{"formula": "Ca2PdAgP2", "sg": "No. 187", "xc": "DFT-r2SCAN", "remark": "doubtful: two programs disagree under PBEsol", "intraband plasma energy for polarisation parallel to the c axis [eV]": 0.182, "c-axis resistivity scaling figure of merit (ρ0λ) [10⁻¹⁶ Ω m²]": 13600}
{"formula": "SrY3Zn2", "sg": "P4/mmm", "case": "on the lattice of SrCa3Zn2", "xc": "DFT-PBEsol", "remark": "doubtful", "intraband plasma energy for polarisation parallel to the c axis [eV]": 1.697}
{"formula": "delafossite PdCoO2", "case": "at 10 gigapascals", "xc": "DFT-r2SCAN", "remark": "doubtful: two programs disagree under PBEsol", "intraband plasma energy for polarisation parallel to the c axis [eV]": 0.237, "c-axis resistivity scaling figure of merit (ρ0λ) [10⁻¹⁶ Ω m²]": 6306, "measured": "PdCoO2 (R-3m) at ambient pressure: plasma energy = 0.285 eV (single crystal, along c, 295 K, polarized reflectance)"}
{"formula": "NiSi2", "sg": "I4/mcm", "case": "on the lattice of NiAl2", "xc": "DFT-PBEsol", "remark": "doubtful", "intraband plasma energy for polarisation parallel to the c axis [eV]": 4.953, "c-axis resistivity scaling figure of merit (ρ0λ) [10⁻¹⁶ Ω m²]": 12.59, "measured": "unstrained NiSi2 (Fm-3m): plasma energy = 4.6 eV"}
{"formula": "LuZr4", "sg": "I4/m", "case": "on the lattice of ScZr4", "xc": "DFT-PBEsol", "remark": "doubtful", "intraband plasma energy for polarisation parallel to the c axis [eV]": 5.002, "c-axis resistivity scaling figure of merit (ρ0λ) [10⁻¹⁶ Ω m²]": 7.880}
{"formula": "Sc3In2Al", "sg": "P4/mmm", "xc": "DFT-r2SCAN", "remark": "doubtful", "intraband plasma energy for polarisation parallel to the c axis [eV]": 3.265}
{"formula": "Ba2NiCuAs2", "sg": "No. 187", "case": "constrained to the Ba2NiAuAs2 lattice", "xc": "DFT-PBEsol", "remark": "doubtful: two programs disagree under PBEsol", "intraband plasma energy for polarisation parallel to the c axis [eV]": 0.363, "c-axis resistivity scaling figure of merit (ρ0λ) [10⁻¹⁶ Ω m²]": 452.4}
{"formula": "NbTiC", "sg": "No. 129", "xc": "DFT-r2SCAN", "remark": "doubtful", "intraband plasma energy for polarisation parallel to the c axis [eV]": 1.742, "c-axis resistivity scaling figure of merit (ρ0λ) [10⁻¹⁶ Ω m²]": 71.58}